Calculated properties

According to WC, a neutral P vacancy (5-fold site) in WP2 in Cmc21 (36-atom cell) has a density of states within about 0.4 eV of the Fermi energy of 0.333 states/eV per atom.

At the r2SCAN+rVV10 level, rock salt ScN in Fm-3m shows a V/N of 11 A^3/atom. As measured, it has a volume of 11.39 Å³/atom (diffraction).

According to DFT-HSE06, neutral antisite potassium on the rubidium sublattice in cubic TiKRbCl6 in F-43m (36-atom cell) has a calculated largest energy gap near the Fermi level of 3.427 eV and a calculated HOMO-LUMO gap of 3.427 eV.

At the DFT-HSE06 level, neutral antisite gallium on the aluminum sublattice in monoclinic AlGa2As3 in Cm (30-atom cell) shows a calculated HOMO-LUMO gap of 1.502 eV.

According to SCAN, trigonal VNbTaN3 in P3m1 has a density of states within about 0.4 eV of the Fermi energy of 0.115 states/eV per atom.

According to DFT-r2SCAN, Al substituting for Hg (site 2 of 3) in HgS in P63mc (1 in 18) has a calculated HOMO-LUMO gap of 0.000 eV.

According to PET-OMat-S (machine-learned potential), orthorhombic NiCoB2 in Amm2 has a V/N of 8 A^3/atom.

According to r2SCAN0, a neutral native lithium interstitial in hexagonal LiO in P-62m (36-atom cell) (remark: doubtful) has a calculated largest energy gap near the Fermi level of 1.841 eV. In experiments on undoped LiO (P63/mmc), the optical gap is 3.0 eV (powder, 295 K, UV/Vis diffuse reflectance).

At the PET-OMat-S+D3(BJ) (machine-learned potential) level, Li2Sc2TeSe3 in R3m shows a V/N of 27 A^3/atom.

At the vdW-DF-cx level, substitutional aluminum on the tin site in tetragonal SnScSe2I in I-4m2 (1 in 5) (remark: doubtful) shows a total spin moment per cell of 0.487 μ_B and a highest spin moment of any atom of 0.076 μ_B.

According to DFT (LDA), MoN in P63/mmc has a calculated bandgap of 0.0 eV. As measured, MoN (hexagonal, ordered, P63mc) has a band gap of 0 eV (a metal, no gap).

According to PW91, a thin film exposing the (100) face of ordered PtGe0.5Si0.5 (about 8 Å thick ({110} on the underlying tetragonal axes)) has a density of states within about 0.2 eV of the Fermi energy of 0.287 states/eV per atom.